DFT results

## IrO2 (P42/mnm), -3% uniaxial strain along [001]
DFT (PBEsol) results
atomic volume: 10.4 Å³/atom
experiment: unstrained IrO2 (P42/mnm): volume = 10.68 Å³/atom (diffraction)